DFT results

| Compound | Space group | System | Method | Result | observed |
|---|---|---|---|---|---|
| FeVO4 | Cmmm | - | GGA-PBEsol | DOS within ~0.2 eV of EF 0.671 states/eV per atom; spin polarisation of the electronic states near the Fermi level -67.35 %; maximum local spin moment 1.351 μB | FeVO4 (P-1): ordered moment 4.51 μB (for Fe, the largest of three sites, along the ellipse's major axis, at 2 K, by neutron diffraction) |
| Sn₂Cd₂Se₃Te | Pmmm | biaxially strained by +0.75% in the (001) plane | GGA-PBE | DOS within ~0.2 eV of EF 0.189 states/eV per atom; E_strained − E_unstrained 0.728 meV per atom; mean biaxial stress (tension positive) 0.626 GPa | - |
| germanium-IV | - | - | DFT-LDA | DOS within ~0.2 eV of EF 0.183 states/eV per atom; total energy with respect to the P63/mmc structure 104.8 meV per atom | - |
| Hf4Ta3 | Imm2 | - | WC | DOS within ~0.2 eV of EF 1.293 states/eV per atom | - |